Computed values

Q: What does HSE06 give for K<sub>2</sub>ZnH<sub>4</sub> (P2<sub>1</sub>/m, No. 11)?
A: The calculated band-gap energy is 5.17 eV.

Task: estimate the r²SCAN+rVV10 result for Na2PtC2 (P-3m1).
Answer: calculated band-gap energy 0.39 eV

Q: What does HSE06+D3 give for Hg4Se3S5O28 (P1)?
A: The calculated band-gap energy is 3.94 eV.

Q: What does vdW-DF-cx give for MgIn<sub>2</sub>O<sub>2</sub>Cl<sub>4</sub> (C2/m, No. 12)?
A: The calculated band-gap energy is 3.25 eV.

Q: What does r²SCAN+rVV10 give for LaScSb (P4/nmm, No. 129)?
A: The calculated band-gap energy is 0.00 eV.

Task: estimate the HSE06 result for Cu3Br2Cl (Imm2).
Answer: calculated band-gap energy 2.29 eV

Task: estimate the r2SCAN result for Pb3ZnSnGe4O14 (P1).
Answer: calculated band-gap energy 3.23 eV

Task: estimate the HSE06 result for RbSb4O6I (P6/mmm).
Answer: calculated band-gap energy 3.26 eV

Q: What does PBE give for CsZrRh<sub>5</sub>As<sub>2</sub> (P4/mmm, No. 123)?
A: The calculated band-gap energy is 0.00 eV.

Q: What does HSE06 give for CsAlPo<sub>2</sub> (I4/mcm, No. 140)?
A: The calculated band-gap energy is 2.11 eV.

Task: estimate the HSE06 result for PbInI3 (Cmcm).
Answer: calculated band-gap energy 2.54 eV

Task: estimate the r2SCAN result for LaPd<sub>2</sub>GeP (P4/mmm, No. 123).
Answer: calculated band-gap energy 0.00 eV

Task: estimate the HSE06 result for langbeinite K<sub>2</sub>Mg<sub>2</sub>(SO<sub>4</sub>)<sub>3</sub>.
Answer: calculated band-gap energy 7.73 eV

Q: What does HSE06 give for InOF (Pbcm, No. 57)?
A: The calculated band-gap energy is 2.82 eV.

Q: What does r²SCAN+rVV10 give for Ta2Se3 (R3m)?
A: The calculated band-gap energy is 0.00 eV.

Task: estimate the r2SCAN result for CmNiSi<sub>3</sub> (I4mm, No. 107).
Answer: calculated band-gap energy 0.00 eV

Q: What does HSE06 give for NaY2GaSe4 (C2/m)?
A: The calculated band-gap energy is 1.85 eV.

Q: What does r²SCAN+rVV10 give for CsFe(CN)3 (Fm-3m)?
A: The calculated band-gap energy is 2.86 eV.

Task: estimate the HSE06 result for Ag<sub>2</sub>ZnI<sub>4</sub> (Fd-3m, No. 227).
Answer: calculated band-gap energy 2.19 eV

Q: What does HSE06 give for PbMg(BO<sub>3</sub>)<sub>2</sub> (R-3, No. 148)?
A: The calculated band-gap energy is 3.67 eV.

Task: estimate the DD-r²SCANH result for O3-NaScO<sub>2</sub>.
Answer: calculated band-gap energy 7.26 eV

Task: estimate the HSE06 result for HgCrO4 (Cmcm).
Answer: calculated band-gap energy 2.70 eV

Q: What does HSE06 give for double perovskite Pb<sub>2</sub>MgTeO<sub>6</sub> (R-3, No. 148)?
A: The calculated band-gap energy is 4.06 eV.

Task: estimate the HSE06 result for PbF<sub>4</sub> (I4/mmm, No. 139).
Answer: calculated band-gap energy 3.68 eV

Task: estimate the HSE06 result for Rb<sub>2</sub>PdH<sub>6</sub> (Fm-3m, No. 225).
Answer: calculated band-gap energy 4.50 eV

Task: estimate the HSE06 result for Ba2MgMoO6 (Fm-3m).
Answer: calculated band-gap energy 3.47 eV
Experiment gives Ba2MgMoO6 (Fm-3m) a band gap of 2.7 eV (powder, diffuse reflectance).

Q: What does r2SCAN give for wurtzite GaN (P63mc)?
A: The calculated band-gap energy is 2.35 eV.
Experimentally, it has a band gap of 3.4 eV (2H).

Task: estimate the HSE06 result for SrPdF<sub>4</sub> (I4/mcm, No. 140).
Answer: calculated band-gap energy 3.61 eV

Q: What does GW (G₀W₀@r²SCAN) give for Cs<sub>2</sub>IBr (Fm-3m, No. 225) (start: r²SCAN)?
A: The calculated band-gap energy is 6.81 eV.

Task: estimate the r2SCAN result for TiNbPt<sub>6</sub> (P4/mmm, No. 123) (no spin).
Answer: calculated band-gap energy 0.00 eV

Q: What does GW (G₀W₀@r²SCAN) give for ZnBe<sub>2</sub>O<sub>3</sub> (Imm2, No. 44)?
A: The calculated band-gap energy is 6.16 eV.

Task: estimate the HSE06 result for Hg<sub>3</sub>Te<sub>2</sub>Cl<sub>2</sub> (I2<sub>1</sub>3, No. 199).
Answer: calculated band-gap energy 2.95 eV
Experimentally, it has a band gap of 2.63 eV (295 K, absorption edge).